Hf2Ga (P63/mmc) | DFT-r2SCAN | volume 19.2 A^3/atom [observed: Hf2Ga (I4/mcm): volume 19.74 Å³/atom (diffraction)]
Ag2Ir3O9 (No. 197) | DFT-r2SCAN | volume 14.0 A^3/atom
CoAl3O6 (No. 167) | r2SCAN+U | volume 8.5 A^3/atom
Gd13Sc3O24 (No. 148) | DFT-r2SCAN | volume 15.0 A^3/atom
AgVO4 (No. 15) | r2SCAN+U | volume 16.2 A^3/atom
CoCuBe2 (No. 123) | DFT-r2SCAN | volume 9.1 A^3/atom
O1-cobalt dioxide (No. 164) | r2SCAN+U | volume 10.5 A^3/atom [observed: CoO2 (Cm): volume 10.12 Å³/atom (diffraction)]
Ti2TaO2N (No. 152) | DFT-r2SCAN | volume 10.6 A^3/atom
Hf3AlC (No. 221) | DFT-r2SCAN | volume 17.6 A^3/atom
Ca2CoSi (No. 160) | DFT-r2SCAN | volume 26.0 A^3/atom
KZr2O3 (P63/mmc) | DFT-r2SCAN | volume 13.5 A^3/atom
CsSn3Se6 (No. 162) | r2SCAN+rVV10 | volume 34.5 A^3/atom
Rb2CuP (No. 63) | r2SCAN+rVV10 | volume 28.4 A^3/atom
VRu3 (No. 164) | DFT-r2SCAN | volume 13.6 A^3/atom
Pd3Hg (No. 139) | DFT-r2SCAN | volume 16.1 A^3/atom
Ru3Ir (No. 221) | DFT-r2SCAN | volume 13.7 A^3/atom
Zr2Al3Pb2C3 (No. 194), spin-restricted | r2SCAN+rVV10 | volume 15.9 A^3/atom
Li3AcAs2 (No. 164) | DFT-r2SCAN | volume 20.6 A^3/atom
LaY2W2N7 (No. 36) | DFT-r2SCAN | volume 13.3 A^3/atom
Ca2LaYGa2O8 (No. 11) | HSEsol | volume 14.4 A^3/atom
thallium lead trichloride (No. 62) | r2SCAN+rVV10 | volume 30.6 A^3/atom
LiMoSe2 (No. 2) | HSE06+D3 | volume 16.4 A^3/atom
K2Sn3O7 (No. 2) | r2SCAN+rVV10 | volume 15.9 A^3/atom
Cu2ZnO2 (No. 152) | DFT-r2SCAN | volume 12.1 A^3/atom